Computed values

DFT-HSE06 gives substitutional oxygen on the nitrogen site (O<sub>N</sub>) in tetragonal WZn<sub>3</sub>N<sub>4</sub> (No. 121) (1 out of 16) (remark: doubtful: the k-mesh, or the interpolation on it, may be too coarse) a calculated largest energy gap near the Fermi level of 2.895 eV. In the lab, undoped WZn3N4 (Pmn21) shows a band gap of 4.0 eV (powder, diffuse reflectance).